Formula	Symmetry	System	experiment	Functional	Result
TiNb2MoC4	R-3m, no. 166	-	-	r2SCAN	ΔH_f -0.54 eV/atom
Sc2PdAg	Fm-3m, no. 225	-	-	PBEsol	magnetization M 0.00 μ_B/atom
Co3Be17Al4	P-43m, no. 215	spin-orbit: if heavy	-	r2SCAN	electrical resistivity of a square nanowire 8 nm wide at 300 K (r2SCAN, with any SOC correction) 51.9 μΩ·cm
Sr3LaO4	P6_3/mmc, no. 194	-	-	r2SCAN	ΔH_f -2.96 eV/atom
Nb12ZnSb3	Fm-3, no. 202	-	-	revTPSS	computed E_g 0.00 eV
As2Te2Se	P2_1/c, no. 14	-	-	r²SCAN+rVV10	ΔH_f -0.02 eV/atom
BaAu2S2	I4_1/amd, no. 141	-	band gap = 2.49 eV	HSE06	computed minimum direct energy gap 2.49 eV
AlV(BO3)2	R-3, no. 148	-	-	r²SCAN+U	modulus of elasticity in shear 123 GPa; modulus of elasticity 310 GPa
Y3Ni3InSb2(010)	Imm2, no. 44	no spin	-	r2SCAN	workfunction 3.55 eV
Al3AsSe2S	Cm, no. 8	temperature: 300	-	Boltzmann equation in r²SCAN+rVV10	isotropically averaged lattice contribution to the thermal conductivity at 300 K (vdW-corrected r2SCAN) 14.1 W m⁻¹ K⁻¹; 300 K lattice thermal conductivity (LTC) in the lowest-κ direction from r2SCAN Boltzmann transport calculations 8.96 W m⁻¹ K⁻¹; lattice thermal conductivity anisotropy ratio κ_max/κ_min at 300 K (BTE, r2SCAN) 2.23; mean relative spectral width of the phonon modes at 300 K from Boltzmann transport theory at the r²SCAN level 0.65 %; coherence fraction κ_C/(κ_P + κ_C) at 300 K from r2SCAN BTE calculations 0.37 %
Os11IrSi12	P4/mmm, no. 123	-	-	r²SCAN, at 300 K with vibrations	r2SCAN volume at 300 K including vibrational effects 12.80 A^3/atom
Al2SnO5	Cm, no. 8	-	-	HSEsol	computed E_g 4.93 eV
HfIr3Te2	P-3m1, no. 164	-	-	r²SCAN+D4	ΔH_f -0.09 eV/atom
YBi6Sb4As3	R3, no. 146	-	-	r²SCAN+rVV10	bulk elastic modulus 44 GPa
anatase HfO2	I41/amd	-	HfO2 (phase not stated): linear thermal expansion coefficient = 6.45 10⁻⁶/K (293 to 1973 K)	r2SCAN	percentage of the positive CTE contribution offset by negative-Grüneisen modes at 300 K (r2SCAN) 44 %; fully quasi-harmonic mean linear thermal expansivity at T = 300 K computed with r2SCAN 1.8 ×10⁻⁶ K⁻¹
WRuOs(111)	Cmcm, no. 63	-	-	r2SCAN	workfunction 4.93 eV
VMo2	P-3m1, no. 164	-	-	PBEsol	ρ(300 K) 4.9 μΩ·cm
K3InP2	Ibam, no. 72	-	-	r²SCAN+rVV10	modulus of elasticity in shear 11 GPa; modulus of elasticity 29 GPa
HgZnGeS4	I-4	-	-	r2SCAN	mass per unit volume 4.92 g cm⁻³; E_compound − E_competing phases 29 meV atom⁻¹; E_coh 3.01 eV/atom
SrV4O9	P4/n, no. 85	-	-	harmonic phonons in HSE06 (with PBEsol+U's Born charges)	average phonon frequency (HSE06) 405 cm^-1; E_ZPE from HSE06 phonons 75.4 meV atom⁻¹; lowest phonon frequency at cell-doubling wavevectors (HSE06, negative if imaginary) 40 cm^-1; maximum phonon frequency (HSE06) 1116 cm^-1; per-axis RMS thermal displacement of Sr atoms at 0 K from HSE06 0.0416 Å; HSE06 mean force constant of Sr 103 N/m
Na2(N3)Cl	R-3m, no. 166	-	-	r²SCAN+rVV10	atomic volume 16.9 A^3/atom
Lu2W3O12	R-3c	-	-	r2SCAN	high-frequency dielectric constant ε_∞ 2.67; lowest optical phonon frequency at Γ 29 cm^-1; max. Gamma-point phonon frequency (incl. LO/TO splitting) 1022 cm^-1
24R-silicon carbide	-	-	-	HSE06	magnetization M 0.00 μ_B/atom
FeCr2Te4(100)	C2/m, no. 12	-	-	r2SCAN	workfunction 5.30 eV